Simulation summary

PBE run on Hg3Sn in C2/m finished: average band velocity magnitude at EF = 10.73 10⁵ m/s
WC run on manganese sulfide in P6_3/mmc, #194 finished: net magnetic moment μ = 0.0 μ_B/atom
PBEsol run on SrMgSe2 in R-3m, #166 finished: E_f = -1.6 eV per atom
PBE run on cubic molybdenum monocarbide finished: density of states within about 0.2 eV of the Fermi energy = 0.649 states/eV per atom
r²SCAN run on K2AuFeH6 in P4/mmm, #123 finished: density of states within about 0.2 eV of the Fermi energy = 0.370 states/eV per atom, spin polarization near the Fermi level = -67.49 %, largest local spin magnetic moment μ_spin = 2.228 Bohr magnetons
PET-OMat-S (machine-learned potential) run on IrCo in R-3m, #166, +2.4% axial strain in the [11-20] direction finished: ΔE vs. the undeformed cell = 8.279 meV/atom, σ (uniaxial, tension positive) = 8.296 GPa
PET-OMAD-S (machine-learned potential) run on CsCl-type cesium auride finished: volume = 36 Å³ per atom; vs observed: volume = 38.71 Å³/atom (diffraction)
PBEsol run on HfZr3O8 in P-42m, #111, -1% (001) biaxial strain finished: εs = 43